Calculated properties

Q: What does DFT (r2SCAN) give for LaLuSe₃ (space group P2₁/m)?
A: The hole effective mass m_h* harmonically averaged over directions is 0.680 m0.

Measurements on unstrained Cu2S (P43212) find a volume of 15.02 Å³/atom (diffraction).
Task: estimate the PET-MAD-S 1.6 (machine-learned potential) result for copper(I) sulfide (space group I4₁/amd) (+1.5% (001) biaxial strain).
Answer: volume per atom 15.3 Å³/atom

Q: What does PET-OMat-S (machine-learned potential) give for MnFeGe₂ (space group P6/mmm) (+1% (0001) biaxial strain)?
A: The volume per atom is 15.0 Å³/atom.

Q: What does rev-vdW-DF2 give for GeIn₂STe₃ (space group R3m)?
A: The density of electronic states g(E) within roughly 0.2 eV on either side of the Fermi level is 0.239 states/eV per atom.